First-principles data

Compound & Space group & System & experimental value & Theory & Remark & Result \\
\hline
BaYPd2Al4 & Amm2 & - & - & BEEF-vdW & - & mean atomic volume 22.0 Å3/atom \\
D022 vanadium trialuminide & I4/mmm & - & - & PET-OMat-S (machine-learned potential) & - & mean atomic volume 14.7 Å3/atom \\
InSnBi & F$\bar{4}$3m & - & - & DFT (r2SCAN) & - & density of states within about 0.2 eV of the Fermi energy 0.647 states/eV per atom; ⟨v$_F$⟩ 9.353 10⁵ m/s \\
ScZrF6 & Fm-3m & - & - & hybrid DFT (HSE06) & without LO-TO splitting & highest-frequency Γ mode without LO–TO splitting 523 cm⁻¹ \\
HgCdSn$_2$Se$_4$ & C2/m & - & - & PET-OMat-S (machine-learned potential) & doubtful: this method may have relaxed the cell to another structure than the given one; without LO-TO splitting & highest-frequency Γ mode without LO–TO splitting 142 cm⁻¹ \\
FrK$_2$F$_3$ & P$\bar{3}$m1 & uniaxial strain ε = +2.4% along [0001] & - & SG4 & - & mean atomic volume 22.5 Å3/atom \\
Bi2SnMg & I-42d & - & - & DFT-PBEsol & - & mean atomic volume 37.2 Å3/atom \\
CsICl$_2$ (cesium dichloroiodate) & P6$_3$/mmc & - & CsICl2 (R-3m): formation enthalpy -511 kJ/mol, or -1.324 eV/atom (powder, reaction calorimetry with aqueous silver nitrate) & DFT-PBEsol & - & formation energy per atom -1.24 eV per atom \\
CsBC & P63/mmc & - & - & TM & doubtful: it includes the strain energy of another functional's geometry & formation energy per atom 0.73 eV per atom \\
CaYGe2 & Amm2 & on the lattice of CaYSi2 & - & DFT (r2SCAN) & - & electron-phonon coupling constant λ 0.401; electron mean free path at 300 K 5.447 nm \\
CaZnCl$_4$ & I4$_1$/a & - & - & DFT-PBEsol & - & formation energy per atom -1.81 eV per atom \\
Ru$_2$Ni & P$\bar{3}$m1 & - & - & DFT-PBEsol & - & elastic Debye temperature θ$_D$ 506.2 K \\